{"formula": "BaSrRuTiO6", "sg": "P4/nmm", "xc": "DFT (PBEsol)", "remark": "doubtful: it includes the strain energy of another functional's geometry", "energy relative to the F-43m ordering [meV/atom]": 12.71}
{"formula": "NaLiAsPN4", "sg": "I-4", "case": "+1.5% uniaxial strain along [001]", "xc": "PET-OMAD-S (machine-learned potential)", "volume [Å³/atom]": 11.1}
{"formula": "MgLu2O4", "sg": "I4/mmm", "xc": "HSE06@PBE", "theoretical band-gap energy [eV]": 5.20}
{"formula": "Sc5N4P", "sg": "C2/m", "case": "-1.5% uniaxial strain along [010]", "xc": "DFT (PBE)", "distance from phosphorus to the furthest atom in its first coordination sphere [Å]": 2.576, "average lateral strain [%]": 0.457}
{"formula": "BiRuFe2O6", "sg": "R3", "xc": "SevenNet-l3i5 (machine-learned potential)", "Hill shear modulus [GPa]": 39.60, "aggregate Young's modulus Y (VRH) [GPa]": 108.4, "elastic stiffness constant C11 [GPa]": 208.1, "elastic stiffness constant C12 [GPa]": 125.8, "elastic stiffness constant C13 [GPa]": 105.4, "elastic stiffness constant C33 [GPa]": 163.6}
{"formula": "ordered Sn0.5Ge0.5Te", "sg": "C2/m", "case": "R-3m order", "xc": "HSE06 hybrid DFT", "theoretical band-gap energy [eV]": 0.36}
{"formula": "FeCo2Pd", "sg": "P4mm", "xc": "DFT (PBE)", "volume [Å³/atom]": 12.4}
{"formula": "CaH12O6Cl2", "sg": "P321", "xc": "DFT (PBEsol)", "theoretical density [g/cm3]": 1.795, "mean nearest-neighbour distance [Å]": 1.174, "cell length a [Å]": 7.751, "lattice parameter c [Å]": 3.895, "Cl-site bond length averaged over the 6 nearest neighbours [Å]": 2.172, "experimental value": "density = 1718 kg/m³ (hexagonal, 277 K), a = 7.88, c = 3.92 Å (J1_3 type)"}
{"formula": "Ti3Mo3C4Si2", "sg": "P3m1", "case": "+1.6% biaxial strain in the (0001) plane", "xc": "DFT (PBEsol)", "cell length a [Å]": 3.088, "lattice parameter c [Å]": 17.24, "theoretical density [g/cm3]": 6.247, "mean nearest-neighbour distance [Å]": 2.196, "minimum first-shell distance around Ti [Å]": 2.095, "distance from titanium to the furthest atom in its first coordination sphere [Å]": 2.193}
{"formula": "TiPtS2Se2", "sg": "Pm", "xc": "PBE+D3(BJ)", "heat of formation [eV per atom]": -0.79}
{"formula": "cubic SrRuO3", "sg": "Pm-3m", "case": "at 7.5 GPa", "xc": "DFT (PBEsol)", "theoretical band-gap energy [eV]": 0.00, "experimental value": "SrRuO3 (Pnma) at ambient pressure: band gap = 0 eV (a metal, no gap)"}
{"formula": "Ga3P2As", "sg": "P3m1", "case": "on the lattice of In3P2As", "xc": "PET-OMAD-S (machine-learned potential)", "elastic stiffness constant C44 [GPa]": 30.23, "Poisson's ratio (Voigt–Reuss–Hill average)": 0.020, "polycrystalline longitudinal elastic wave velocity vl [km s⁻¹]": 4.242, "transverse elastic wave velocity in the polycrystal [km s⁻¹]": 2.969, "Debye temperature ΘD from the average sound velocity [K]": 322.7}
{"formula": "BaSr2Nb3O9", "sg": "P4/mmm", "case": "-1.5% biaxial strain in the (001) plane", "xc": "DFT (PBEsol)", "remark": "doubtful", "density of states within about 0.4 eV of the Fermi energy [states/eV per atom]": 0.229, "strain energy Es [meV/atom]": 7.781}
{"formula": "ZrTa", "sg": "P-3m1", "xc": "optB86b-vdW", "density of states within about 0.2 eV of the Fermi energy [states/eV per atom]": 1.547, "Fermi velocity averaged over the Fermi surface [10⁵ m/s]": 2.895}
{"formula": "Al4Te2SeS", "sg": "P3m1", "xc": "GW (G0W0 from PBE)", "theoretical band-gap energy [eV]": 1.66}
{"formula": "YSc4GaN6", "sg": "P4mm", "case": "+2% uniaxial strain along [001]", "xc": "DFT (PBEsol)", "volume [Å³/atom]": 11.7}
{"formula": "HfZrTi2O8", "sg": "Pm", "xc": "DFT (PBEsol)", "electron band mass [mₑ]": 0.98}
{"formula": "Sr2ZnS3", "sg": "Pnma", "case": "+1.2% biaxial strain in the (001) plane", "xc": "PET-OMAD-S (machine-learned potential)", "strain energy Es [meV/atom]": 1.971, "mean biaxial stress (tension positive) [GPa]": 1.131}
{"formula": "PtCuSn2", "sg": "P-3m1", "xc": "PET-OMAD-S (machine-learned potential)", "Hill shear modulus [GPa]": 36.72, "aggregate Young's modulus Y (VRH) [GPa]": 98.50, "elastic stiffness constant C11 [GPa]": 138.0, "elastic stiffness constant C12 [GPa]": 90.72, "elastic stiffness constant C13 [GPa]": 72.19, "elastic stiffness constant C33 [GPa]": 188.2}
{"formula": "ferroelectric LiTaO3", "sg": "R3c", "xc": "PET-OMAD-S+D3(BJ) (machine-learned potential)", "volume [Å³/atom]": 10.2, "experimental value": "volume = 10.57 Å³/atom (293 K, diffraction)"}
{"formula": "InGaN2", "sg": "Cm", "xc": "GFN1-xTB (tight binding)", "volume [Å³/atom]": 14.9}
{"formula": "Fe5Pt2Ni3", "sg": "P2/m", "case": "at 12 GPa", "xc": "DFT (PBEsol)", "distance from iron to the furthest atom in its first coordination sphere [Å]": 2.649, "volume change [%]": -4.728}
{"formula": "Ge2N2O", "sg": "Cmc21", "case": "-0.5% uniaxial strain along [001]", "xc": "DFT (PBEsol)", "direction-averaged hole mass mh (harmonic mean) [mₑ]": 1.549, "strain energy Es [meV/atom]": 0.323, "longitudinal stress in uniaxial tension (+) or compression (−) [GPa]": -1.073}
{"formula": "ordered K0.5Na0.5PO3", "sg": "R3", "xc": "DFT (PBE)", "heat of formation [eV per atom]": -1.87}
{"formula": "Ti5NiAs2", "sg": "I4/mcm", "xc": "DFT (PBE)", "volume [Å³/atom]": 15.4}
{"formula": "cubic BaZrO3", "sg": "Pm-3m", "case": "started as R3m", "xc": "DFT-LDA", "B0 [GPa]": 175}
{"formula": "Mo2S2SeTe", "sg": "P3m1", "case": "-2.4% biaxial strain in the (0001) plane", "xc": "PET-OMat-S+D3(BJ) (machine-learned potential)", "strain energy Es [meV/atom]": 16.48, "mean biaxial stress (tension positive) [GPa]": -5.747}
{"formula": "ordered In0.6Al0.4As", "sg": "R3m", "case": "+2% biaxial strain in the (0001) plane, other dimensions held", "xc": "r2SCAN meta-GGA", "theoretical band-gap energy [eV]": 0.56}
{"formula": "CuAl", "sg": "P-6m2", "xc": "rVV10", "density of states within about 0.2 eV of the Fermi energy [states/eV per atom]": 0.249, "Fermi velocity averaged over the Fermi surface [10⁵ m/s]": 8.595}
{"formula": "CdHgZnS3", "sg": "P3m1", "case": "-1.2% biaxial strain in the (0001) plane", "xc": "GW (G0W0 from PBE)", "theoretical Eg^dir [eV]": 1.034}
{"formula": "ZrSiO4", "sg": "Imm2", "case": "+1.2% shear strain between [100] and [001]", "xc": "DFT (PBE)", "strain energy Es [meV/atom]": 0.150, "shear component of the stress tensor [GPa]": 0.211}
{"formula": "WHf2SiO8", "sg": "Pm", "xc": "r2SCAN meta-GGA", "theoretical density [g/cm3]": 8.794, "mean nearest-neighbour distance [Å]": 1.922, "cell length a [Å]": 4.683, "cell parameter along the b axis [Å]": 2.991, "lattice parameter c [Å]": 9.393, "β (conventional cell) [°]": 90.10}